Simulation summary

Compound, Symmetry, Functional, Remark, Result, experimental value
Fe3Li5O8, C2/m, r2SCAN+U, -, maximum local moment m_max 3.94 μ_B; Js 0.00 T; magnetic energy difference ΔE = E_other − EFM (lowest-energy other order) -12 meV per magnetic atom, -
U3Sb4Te2, Immm, DFT (PBE), -, maximum local moment m_max 2.07 μ_B; Js 0.08 T; absolute spin polarisation at the Fermi level 68 %; magnetic energy difference ΔE = E_other − EFM (lowest-energy other order) -25 meV per magnetic atom, -
Zn2Ag3Mn2La12, Immm, r2SCAN meta-GGA, -, maximum local moment m_max 3.41 μ_B; Js 0.00 T; absolute spin polarisation at the Fermi level 0.0 %; magnetic energy difference ΔE = E_other − EFM (lowest-energy other order) -57.2 meV per magnetic atom, -
α-FePO4, P3121, DFT (PBE), -, maximum local moment m_max 3.60 μ_B; Js 0.00 T; magnetic energy difference ΔE = E_other − EFM (lowest-energy other order) -49 meV per magnetic atom, "FePO4 (Pnma): ordered moment = 4.15 μB (for Fe, at 2 K, by neutron diffraction, on a powder)"
FeTiGe, P-62m, r2SCAN meta-GGA, -, maximum local moment m_max 2.29 μ_B; Js 0.00 T; absolute spin polarisation at the Fermi level 0.0 %; magnetic energy difference ΔE = E_other − EFM (lowest-energy other order) -86 meV per magnetic atom, -
NaCo2Se2O10H2, P-1, r2SCAN+U, -, maximum local moment m_max 2.60 μ_B; Js 0.00 T; magnetic energy difference ΔE = E_other − EFM (lowest-energy other order) -13 meV per magnetic atom, -
MnTaO3F, Cc, r2SCAN+U, -, maximum local moment m_max 4.10 μ_B; Js 0.00 T; magnetic energy difference ΔE = E_other − EFM (lowest-energy other order) -23.6 meV per magnetic atom, -
K2RhTl, Fm-3m, r2SCAN meta-GGA, -, maximum local moment m_max 0.91 μ_B; Js 0.00 T; absolute spin polarisation at the Fermi level 0.0 %; magnetic energy difference ΔE = E_other − EFM (lowest-energy other order) -4.2 meV per magnetic atom, -
FeNa2F4, Pbam, r2SCAN+U, the magnetic order is undecided, maximum local moment m_max 3.43 μ_B; Js 0.54 T; magnetic energy difference ΔE = E_other − EFM (lowest-energy other order) 0.0 meV per magnetic atom, -
FeMnCsSe3, C222_1, r2SCAN meta-GGA, -, maximum local moment m_max 3.81 μ_B; Js 0.00 T; magnetic energy difference ΔE = E_other − EFM (lowest-energy other order) -486 meV per magnetic atom, -
VCrS4, C2/m, r2SCAN meta-GGA, the magnetic order is undecided, maximum local moment m_max 2.66 μ_B; Js 0.27 T; magnetic energy difference ΔE = E_other − EFM (lowest-energy other order) 0.0 meV per magnetic atom, -
CrK2CsO4, I-42m, r2SCAN+U, the magnetic order is undecided, maximum local moment m_max 0.78 μ_B; Js 0.07 T; magnetic energy difference ΔE = E_other − EFM (lowest-energy other order) 0.0 meV per magnetic atom, -
CrF2, I4/mcm, r2SCAN+U, -, maximum local moment m_max 2.88 μ_B; Js 0.00 T; magnetic energy difference ΔE = E_other − EFM (lowest-energy other order) -130 meV per magnetic atom, "CrF2 (monoclinic distorted rutile, P21/c): ordered moment = 3.6 μB (for Cr, neutron powder diffraction)"
CdI2-type VI2, -, r2SCAN meta-GGA, -, maximum local moment m_max 2.67 μ_B; Js 0.00 T; magnetic energy difference ΔE = E_other − EFM (lowest-energy other order) -4 meV per magnetic atom, -
ZrCuLa2O6, P2_1/c, r2SCAN meta-GGA, -, maximum local moment m_max 0.54 μ_B; Js 0.00 T; magnetic energy difference ΔE = E_other − EFM (lowest-energy other order) -109 meV per magnetic atom, -
GdNa3Br6, P2_1/c, r2SCAN+rVV10, the magnetic order is undecided, maximum local moment m_max 6.97 μ_B; Js 0.28 T; magnetic energy difference ΔE = E_other − EFM (lowest-energy other order) 0.0 meV per magnetic atom, -